[LDA] ordered Si1.5Ge0.5N2O (P1): formation energy = -1.70 eV per atom
[PBE+D3] ordered InSe0.5S0.5 (R3m): computed smallest direct gap = 0.545 eV
[PBE+D4] Tl2Ga2Se3Te (P3m1), Mg substituting for Tl (next to 3 Te and 1 Tl), 12.5% Mg (remark: doubtful): net spin moment of the cell = 0.465 μB, largest spin moment on one atom = 0.064 μB
[MACE-MPA-0+D3(BJ) (machine-learned potential)] GaInO3 (R-3), neutral oxygen self-interstitial, 40-atom supercell, referenced to the pure elements: formation energy = 1.96 eV
[PBE] NiPd (P-3m1), Cu substituting for Pd (next to 3 Ni and 9 Pd), 16.7% Cu: density of states within about 0.4 eV of the Fermi level = 1.418 states/eV per atom, spin polarisation near the Fermi level = -50.09 %, net spin moment of the cell = 4.894 μB, largest spin moment on one atom = 0.776 μB
[WC] Si5C (Imm2), (100) face, t_film = 3.5 Å: ionization potential = 5.08 eV
[rVV10] ordered WSe0.5Te1.5 (P3m1), tellurium-site arsenic (site 1 of 3), 8.33% As substitution (remark: doubtful: the moment doesn't fit the electron count, so bands are partly filled on this k-mesh): net spin moment of the cell = 0.628 μB, largest spin moment on one atom = 0.091 μB
[PBE] CoNiIn2 (P4/mmm): computed band gap = 0.00 eV
[LDA] Y3LiS3Te2 (P-62m): hole mass (harmonic mean over directions) = 0.575 m_e
[PET-MAD-S 1.6 (machine-learned potential)] Cu2PBr (R3m): shear modulus (Hill average) = 14.70 GPa, Young's modulus (Hill average) = 40.76 GPa, elastic constant C11 = 67.72 GPa, elastic constant C12 = 41.99 GPa, elastic constant C13 = 58.91 GPa, elastic constant C33 = 124.5 GPa
[LDA] ordered Zr0.5Ti0.5O2 (Pmma) (remark: doubtful: it includes the strain energy of another functional's geometry): formation energy = -3.59 eV per atom [lab value: ZrTiO4 (orthorhombic alpha-PbO2 type, disordered, Pbcn): formation enthalpy = -2015 kJ/mol (powder, 298 K, oxide-melt solution calorimetry with tabulated oxide enthalpies)]
[r2SCAN] Ga2BP3 (Cc), neutral vacancy on the phosphorus sublattice (site 1 of 3), 36-atom supercell, referenced to the pure elements (remark: doubtful: it includes the strain energy of another functional's geometry): formation energy = 2.95 eV